First-principles data

According to r²SCAN+U+rVV10, orthorhombic FeKCl3 (space group Pnma) has an enthalpy of formation of -1.67 eV per atom.
At the hybrid DFT (HSE06) level, orthorhombic GaLiS2 (space group Pmc2_1) shows a computed Eg^dir of 3.40 eV. As measured, GaLiS2 (orthorhombic Pna21) has a band gap of 4.15 eV (single crystal, optical absorption).
At the r²SCAN+rVV10 level, hexagonal CdHgLa (space group P6_3/mmc) shows a G-modulus of 27 GPa and an elastic modulus of 69 GPa.
According to DFT-PBE, Li7Ag5Sb4 (space group P-43m) has a volume of 18.7 Å³ per atom.